DFT results

1. Ga2NiNd in Cmmm: DFT-PBE K_0 89 GPa
2. ScMgSi in I4/mmm: DFT-r2SCAN K_0 79 GPa
3. CuRbO in I4/mmm: r2SCAN+rVV10 K_0 33 GPa
4. Zr2KAsTe2 in P63/mmc: DFT-r2SCAN K_0 55 GPa
5. SmFe2SiC in Cmcm: DFT-PBE K_0 157 GPa
6. VWN2 in P63/mmc, no spin: DFT-r2SCAN K_0 365 GPa
7. V7O3 in C2/m: DFT-r2SCAN K_0 165 GPa
8. InIrS in Pmn21: DFT-r2SCAN K_0 122 GPa
9. Zn2BaN2 in I41/amd: DFT-r2SCAN K_0 68 GPa
10. Zr2B2H3 in R-3m: DFT-PBE K_0 193 GPa
11. NaAuSe in Cmcm: DFT-r2SCAN K_0 20 GPa
12. AgSrSeF in P4/nmm: r2SCAN+rVV10 K_0 63 GPa
13. mercury thioindate in Fd-3m: r2SCAN+rVV10 K_0 76 GPa
14. CuFeK2Sb2 in P-4m2: DFT-r2SCAN K_0 28 GPa
15. ReHfBN in Cmcm: DFT-PBE K_0 299 GPa
16. Zn3Pt4Mg in P4/mmm: DFT-r2SCAN K_0 180 GPa
17. YZn2 in Imma: DFT-PBE K_0 66 GPa
18. MoSi2-type AlAu2: DFT-r2SCAN K_0 150 GPa
19. CaB3C in P4/mbm: DFT-r2SCAN K_0 185 GPa
20. Cr2La3N6 in I4/mmm: DFT-PBE K_0 158 GPa
21. CdSrGe in Pnma: DFT-r2SCAN K_0 49 GPa
22. rock-salt neptunium monotelluride: DFT-r2SCAN K_0 60 GPa; vs experimental value: bulk modulus 62 GPa
23. AlCaSi in I41md: DFT-r2SCAN K_0 65 GPa
24. Rh4YCaGe4 in P4/mmm: DFT-r2SCAN K_0 128 GPa